Computed values

Q: What does GGA-PBEsol give for tetragonal MgReSbBi (space group #139) (under 2 GPa)?
A: The volume change is -2.606 %.

Q: What does PET-OMAD-S (machine-learned potential) give for hexagonal Ir₁₁Ni (space group #187) (under 2 GPa) (remark: without LO-TO splitting)?
A: The maximum zone-center phonon frequency (no LO-TO splitting) is 264 cm⁻¹.

Q: What does GGA-PBEsol give for hcp La (space group P63/mmc) (started as hcp)?
A: The average volume per atom is 34.5 Å³ per atom.
In the lab, La (Fm-3m) shows a volume of 37.13 Å³/atom (diffraction).

Q: What does r²SCAN give for HfW2TiO8 (space group Cmm2)?
A: The electronic density of states near the Fermi level (within about 0.4 eV) is 0.398 states/eV per atom.